At the DFT (PBEsol) level, Al8PAs6Sb (R3m) shows an atomic volume of 23 Å³/atom.
According to DFT (LDA), Tl2PtBr5F (No. 107) has an atomic volume of 26 Å³/atom.
At the r2SCAN-L level, GaPSSe3 (No. 1) shows an atomic volume of 26 Å³/atom.
According to hybrid DFT (HSE06), In4AlSb5 (No. 160) has an atomic volume of 34 Å³/atom.
At the SCAN level, LiYAl4 (No. 164) shows an atomic volume of 19 Å³/atom.
At the DFT (PBEsol) level, Cu2NiSnO4 (No. 10) shows an atomic volume of 12 Å³/atom.
At the r2SCAN+SOC level, TaVN2 (No. 174) shows an atomic volume of 10 Å³/atom.
According to vdW-DF-cx, SrCr2C2 (I4/mmm) (-1% biaxial strain in the (001) plane) has an atomic volume of 14 Å³/atom.
According to hybrid DFT (HSE06), SrFeCoP2 (No. 119) has an atomic volume of 16 Å³/atom.
At the DFT (r2SCAN) level, Sr5N2S2 (No. 12) shows an atomic volume of 25 Å³/atom.
At the hybrid DFT (HSE06) level, LaPdSi (No. 187) (-1.2% [1-100] uniaxial strain) shows an atomic volume of 22 Å³/atom.
At the MACE-MPA-0+D3(BJ) (machine-learned potential) level, 2H-WS2 (P63/mmc) (+0.75% biaxial strain in the (0001) plane) shows an atomic volume of 18 Å³/atom. In experiments on unstrained WS2 (P63/mmc), the volume is 17.68 Å³/atom (diffraction).
At the DFT (r2SCAN) level, Rb3K3Hg3Te2Se (No. 44) shows an atomic volume of 36 Å³/atom.
According to DFT (PBEsol), Pb7Si (No. 215) has an atomic volume of 38 Å³/atom.
At the r2SCAN+D3(BJ) level, NaTaOCl4 (No. 5) ((100) in-plane biaxial strain of -2.4%) shows an atomic volume of 22 Å³/atom.
At the rev-vdW-DF2 level, AlB2-type HfB2 shows an atomic volume of 10 Å³/atom. Experiment gives it a volume of 9.90 Å³/atom (diffraction).